Calculated properties

According to PBEsol, CrAu₄ (I4/m) (spins alternating (101) planes) has a magnetization M of 0.00 Bohr magnetons per atom.
At the r2SCAN level, Zn₂Mn₃O₈ (C2/m) shows a magnetization M of 0.69 Bohr magnetons per atom.
According to r2SCAN, MnMo₃P₄ (P6̄m2) has a magnetization M of 0.20 Bohr magnetons per atom.
According to vdW-DF2, FeAlF₅ (Immm) (+2.25% uniaxial strain along [010]) has a magnetization M of 0.57 Bohr magnetons per atom.
At the PBE level, V₂S₂SeTe (P3m1) (on the lattice of Mo2S2SeTe) shows a magnetization M of 0.30 Bohr magnetons per atom.
At the WC level, TaCo (Pm3̄m) shows a magnetization M of 0.00 Bohr magnetons per atom.
At the PBE level, Sr₄Ni₇Sn₉ (P4̄m2) shows a magnetization M of 0.00 Bohr magnetons per atom.
At the r2SCAN+rVV10 level, Ca₂Mn₂N (P4/mmm) shows a magnetization M of 0.00 Bohr magnetons per atom.
At the PBEsol level, RuRhCo2 (P3m1) (+1.5% biaxial strain in the (0001) plane) shows a magnetization M of 0.76 Bohr magnetons per atom.
At the PBE+U level, Na₃Li₂NiO₄ (Pmn2₁) shows a magnetization M of 0.00 Bohr magnetons per atom.
At the LAK level, NbMoO₅ (Amm2) (at 8 GPa) shows a magnetization M of 0.14 Bohr magnetons per atom.
At the LDA level, tetrairon nitride (R3̄m) shows a magnetization M of 1.11 Bohr magnetons per atom. Experiment gives Fe4N (cubic, Pm-3m) a saturation moment per atom of 1.78 μB (low temperature).
At the PBE level, Nb₃Cr₂N₅ (C2/m) (+2.4% biaxial strain in the (100) plane) shows a magnetization M of 0.51 Bohr magnetons per atom.
According to PBEsol, MnRuPtGa (F-43m) has a magnetization M of 1.01 Bohr magnetons per atom.
According to revPBE, ScBi₂FeO₆ (R3) (+6.75% shear strain between [11-20] and [0001]) (remark: not the ground state) has a magnetization M of 0.50 Bohr magnetons per atom.
At the r2SCAN level, Fe₃Sn (P6₃/mmc) (spins ferromagnetic) shows a magnetization M of 1.89 Bohr magnetons per atom. In experiments on Fe3Sn (P63/mmc), the saturation moment per atom is 1.7 μB (single crystal, 2 K, SQUID magnetometry).
At the PBE+U level, Li₄Mn₃In₃O₁₂ (F222) shows a magnetization M of 0.46 Bohr magnetons per atom.
At the r2SCAN level, iron oxyfluoride (Pmn2₁) (-3.6% biaxial strain in the (001) plane) shows a magnetization M of 0.00 Bohr magnetons per atom.
At the r2SCAN level, Co₂NiCu (Imm2) shows a magnetization M of 1.06 Bohr magnetons per atom.
According to r2SCAN, Na2Cr3SbO8 (R-3m) has a magnetization M of 0.00 Bohr magnetons per atom.
According to HSE06, EuSi2 (P4132) has a magnetization M of 2.33 Bohr magnetons per atom.
According to PBE, a sheet of HfVS4 has a magnetization M of 0.17 Bohr magnetons per atom.
At the PBEsol level, CuCoPtNi (Pmmm) shows a magnetization M of 0.72 Bohr magnetons per atom.
According to PBEsol, YFeO3 (P63/mmc) (spins ferromagnetic) has a magnetization M of 0.79 Bohr magnetons per atom.
According to r2SCAN+rVV10, Lu₂FeAl₃ (R3̄m) has a magnetization M of 0.42 Bohr magnetons per atom.
At the WC level, FeMnB₈ (P2/m) shows a magnetization M of 0.05 Bohr magnetons per atom.
At the r2SCAN level, an ultrathin sheet of MnSb₂F₁₂ (+0.75% uniaxial strain in its plane, at right angles to a shortest lattice vector) shows a magnetization M of 0.33 Bohr magnetons per atom.
According to r2SCAN, Ba₃Ru₂MnO₉ (P6₃/mmc) has a magnetization M of 0.00 Bohr magnetons per atom.
According to PBEsol, AlTaRuCo₅ (Pmm2) has a magnetization M of 0.17 Bohr magnetons per atom.
According to WC, KFeSSe (Cc) (remark: not the ground state) has a magnetization M of 0.66 Bohr magnetons per atom.
At the PBEsol level, FeMoPSb (P3m1) shows a magnetization M of 0.26 Bohr magnetons per atom.
According to PBE, ZnCdCu2F8 (Cccm) has a magnetization M of 0.17 Bohr magnetons per atom.